DFT results

We ran DFT (PBEsol) on HfZrCN (R3m) and found that its V/N is 12.0 A^3/atom.
When InGaO3 (R32) is calculated with MACE-MPA-0+D3(BJ) (machine-learned potential), the V/N is 11.4 A^3/atom. In experiments on InGaO3 (P63/mmc), the volume is 11.42 Å³/atom (diffraction).
We ran PET-OMat-S (machine-learned potential) on Mn₃InC (Pm3̄m, cubic) and found that its V/N is 12.0 A^3/atom.
When MgPbO₂ (P4mm, tetragonal) is calculated with rVV10, the V/N is 18.1 A^3/atom.
We ran r2SCAN meta-GGA on CsCl-type YIn and found that its V/N is 26.5 A^3/atom. In the lab, YIn (Pm-3m) shows a volume of 27.65 Å³/atom (diffraction).
We ran PET-OMat-S (machine-learned potential) on MgHgZn₂S₄ (P3m1, trigonal) and found that its V/N is 22.5 A^3/atom.
When Ta₃Pb₃SeS₅ (P31m, trigonal) is calculated with DFT-LDA, the V/N is 21.2 A^3/atom.
When GeSiN₂O (Cm, monoclinic) is calculated with SevenNet-0 (machine-learned potential), the V/N is 13.1 A^3/atom.
We ran rigid-ion Morse (force field) on akimotoite (MgSiO₃) (R3̄, rhombohedral) and found that its V/N is 9.3 A^3/atom. Measurements on it find a volume of 8.75 Å³/atom (diffraction).
When Si₂CGe (P3m1, trigonal) is calculated with DFT (PBE), the V/N is 15.6 A^3/atom.
When bcc Fe is calculated with EAM (force field), the V/N is 11.8 A^3/atom. Experiment gives it a volume of 11.70 Å³/atom (8 K, diffraction).
We ran SevenNet-l3i5 (machine-learned potential) on Pt2NiAgAl4 (Amm2) (remark: doubtful: it relaxed to a cell whose proportions differ from the given one's by over 8%) and found that its V/N is 14.5 A^3/atom.
When PbGeP₂ (P3m1, trigonal) is calculated with PBE+D3(BJ), the V/N is 26.8 A^3/atom.
We ran optB88-vdW on Hf₂CN (P4/mmm, tetragonal) and found that its V/N is 12.2 A^3/atom.
We ran DFT (PBE) on Ta4Nb2CN2 (C2) and found that its V/N is 13.7 A^3/atom.
When Co₃Al₂Fe (P3̄m1, trigonal) is calculated with WC, the V/N is 11.3 A^3/atom.
We ran MACE-MPA-0+D3(BJ) (machine-learned potential) on Cs₂Pt₃S₂Se₂ (Fmm2, orthorhombic) and found that its V/N is 26.6 A^3/atom.
We ran DFT (PBE) on W₃Mo₂Ru (Amm2, orthorhombic) and found that its V/N is 15.8 A^3/atom.
When zinc-blende Si₀.₅Ge₀.₅ (F4̄3m, cubic) is calculated with MS2, the V/N is 21.4 A^3/atom.
When SnPtS₄ (P2/m, monoclinic) is calculated with PET-MAD-S 1.6+D3(BJ) (machine-learned potential), the V/N is 20.7 A^3/atom.
We ran PBEsol+D3(BJ) on C₂As₂Te (P3̄m1, trigonal) and found that its V/N is 15.4 A^3/atom.
When ferroelectric LiTaO₃ is calculated with CHGNet 0.3.0 (machine-learned potential), the V/N is 10.9 A^3/atom. Measurements on it find a volume of 10.56 Å³/atom (diffraction).
When Ga3AlAs4 (Cm) is calculated with MACE-MPA-0 (machine-learned potential), the V/N is 23.7 A^3/atom.
We ran DFT (PBEsol) on LiSi₂N₃ (Cmc2₁, orthorhombic) and found that its V/N is 9.7 A^3/atom.
We ran r2SCAN meta-GGA on rock-salt CaSe (Fm3̄m, cubic) and found that its V/N is 26.2 A^3/atom.
When BGaAlSb3 (P3m1) is calculated with SevenNet-0 (machine-learned potential), the V/N is 25.2 A^3/atom.
When Sc₂Zn₂InGaO₈ (Cm, monoclinic) is calculated with r2SCAN meta-GGA, the V/N is 12.1 A^3/atom.
When Ga₂YAl₂N₅ (Cm, monoclinic) is calculated with SevenNet-0 (machine-learned potential), the V/N is 10.2 A^3/atom.
When ordered GaSe₀.₅S₀.₅ (P3̄m1, trigonal) is calculated with PBE+D3(BJ), the V/N is 23.2 A^3/atom.
When Cd2HgZn2Se3S2 (Cm) is calculated with PET-OMAD-S (machine-learned potential), the V/N is 24.3 A^3/atom.
When LiAu3 (Fmmm) is calculated with DFT-LDA, the V/N is 15.6 A^3/atom. In experiments on LiAu3 (Pm-3m), the volume is 15.68 Å³/atom (diffraction).
When HfSiSe (P4/nmm, tetragonal) is calculated with DFT (PBEsol), the V/N is 17.7 A^3/atom. When it is measured, the volume is 18.27 Å³/atom (diffraction).